Crystal	Space group	Case	experiment	Theory	Formation energy [eV per atom]
CaIn6Ge2	P4/mmm, no. 123	no spin	-	DFT (r2SCAN)	-0.1
HfTi	P-6m2	-	-	DFT (r2SCAN)	0.1
Ba3SnSi2O9	C2/c, no. 15	-	-	r2SCAN+rVV10	-2.9
SnF	P6/mmm, no. 191	-	-	vdW-DF-cx	-1.5
CaAg2SnPo4	I-42m, no. 121	-	-	r2SCAN+rVV10	-0.3
ScGa2Al3	P4/mmm	-	-	DFT (r2SCAN)	-0.3
Na2Sr2Hg	P4/nmm, no. 129	-	-	DFT (r2SCAN)	-0.2
rock-salt YP	-	-	formation enthalpy = -73.7 kcal/mol (NaCl type)	DFT (r2SCAN)	-1.9
Al3BS6	C2, no. 5	-	-	DFT (r2SCAN)	-1.0
Ni7PdZn8	P4/mmm, no. 123	no spin	-	DFT (r2SCAN)	-0.3
RaPd2Hg2	I4/mmm, no. 139	-	-	DFT (r2SCAN)	-0.4
Li3SbO4	I4/mmm, no. 139	-	-	DFT (r2SCAN)	-2.0
cubic Na2S	-	-	formation enthalpy = -365 kJ/mol (298 K, thermochemical tables)	DFT (r2SCAN)	-1.3
Ba4Al4Si4H3	P3m1, no. 156	-	-	DFT (r2SCAN)	-0.5
L12 ScIr3	Pm-3m, no. 221	-	-	DFT (r2SCAN)	-0.7
VAl3B4	R-3m, no. 166	-	-	DFT (r2SCAN)	-0.2
W3NiB3	Cmcm, no. 63	-	-	r2SCAN+rVV10	-0.5
BaNb2WSe6	R32, no. 155	-	-	r2SCAN+rVV10	-1.2
B3 CaTe	-	-	CaTe (Fm-3m): formation enthalpy = -63 kcal/mol	r2SCAN+rVV10	-1.6
Pd2InAl	Fm-3m	-	-	DFT (r2SCAN)	-0.7
LiNbCl6	R-3	-	-	r2SCAN+rVV10	-1.7
SrBiO2I	I4mm, no. 107	-	-	DFT (r2SCAN)	-2.0
Tl3(SeO3)F	R3m, no. 160	-	-	r2SCAN+rVV10	-1.2
Ca3MgSi2	P21/m	-	-	LAK	-0.4
Cu3Sb	Cmcm, no. 63	-	Cu3Sb (phase not stated): formation enthalpy = -2.5 kcal/mol (298 K)	DFT-PBEsol	0.0
Na11Hg2Cd2	Cmm2, no. 35	-	-	DFT (r2SCAN)	-0.1
Cr3GeC	Cmcm, no. 63	no spin	-	DFT (r2SCAN)	0.1
KCuAl2Se4	Ama2, no. 40	-	-	r2SCAN+rVV10	-1.0
KInCl	P4/nmm, no. 129	-	-	r2SCAN+rVV10	-1.3
Tl3NbO4	P6_3, no. 173	-	-	DFT (r2SCAN)	-1.7
Na2Sb(AsF6)F6	P312, no. 149	-	-	DFT (r2SCAN)	-2.7
AlSn2TaO6	P-31c, no. 163	-	-	hybrid DFT (HSE06)	-2.3